ScTe [P63/mmc], +3% uniaxial strain along [0001], other dimensions held
functional: r2SCAN
strain energy per atom: 6.724 meV/atom
uniaxial stress (tension positive): 2.843 GPa

ordered MoS0.5Se1.5, two-dimensional crystal
functional: vdW-DF-cx
calculated minimum direct band gap: 1.605 eV

GaAsP2Se6 [R3]
functional: vdW-DF-cx
calculated band-gap energy: 0.4 eV

BiPbP12 [P-1]
functional: PBEsol
remark: doubtful
b-axis lattice constant: 6.977 Å

Cd2Sc2InGaO8 [C2/m], (010) biaxial strain, ε = -1%
functional: PBE
strain energy per atom: 2.129 meV/atom
direction-averaged in-plane stress σip (positive for tension): -2.356 GPa

ordered Sc0.5Al0.5N [I41/amd]
functional: RPBE
remark: doubtful: it includes the strain energy of another functional's geometry
energy per atom referenced to the C2/m structure: -12.15 meV/atom

HfVMn [Imma], +2% [001] uniaxial strain
functional: PBE
longest center-to-vertex distance in the Hf coordination polyhedron: 3.101 Å
⟨ε⊥⟩: -0.699 %

Ge2InSbTe5 [Cm]
functional: MACE-MPA-0 (machine-learned potential)
volume per atom: 32 A^3/atom

TaW2 [Fmmm], +1.5% biaxial strain in the (001) plane
functional: PBEsol
density of states within about 0.2 eV of the Fermi energy: 0.455 states/eV per atom
avg. Fermi velocity vF: 7.502 10⁵ m/s
strain energy per atom: 9.798 meV/atom
direction-averaged in-plane stress σip (positive for tension): 6.074 GPa

Pt2Zn3 [P63/mmc], on the lattice of Pt2Sn3
functional: PBE
density of states within about 0.2 eV of the Fermi energy: 0.398 states/eV per atom

TiNiSi4 [P2/c], at 10 GPa
functional: PBE
density of states within about 0.4 eV of the Fermi energy: 0.342 states/eV per atom

MnP-type nickel monosilicide
functional: GFN1-xTB (tight binding)
remark: doubtful: it relaxed to a cell whose proportions differ from the given one's by over 8%
volume per atom: 14 A^3/atom
experimental value: volume 12.10 Å³/atom (diffraction)

Pb2ZrSnO6 [Amm2]
functional: r2SCAN
remark: doubtful: it includes the strain energy of another functional's geometry
E_f: -2.2 eV atom⁻¹

AgO2 [Fd-3m], in the CuO2 lattice
functional: PBE
average nearest-neighbor distance ⟨dNN⟩: 2.070 Å
mean bond length between the Ag site and its 6 nearest neighbours: 2.070 Å

TaNbVN3 [P-6], (11-20) biaxial strain, ε = +1%
functional: PET-OMat-S (machine-learned potential)
volume per atom: 11 A^3/atom

MoAg [Cmmm]
functional: MACE-MPA-0 (machine-learned potential)
remark: without LO-TO splitting
highest optical phonon frequency at Γ: 173 1/cm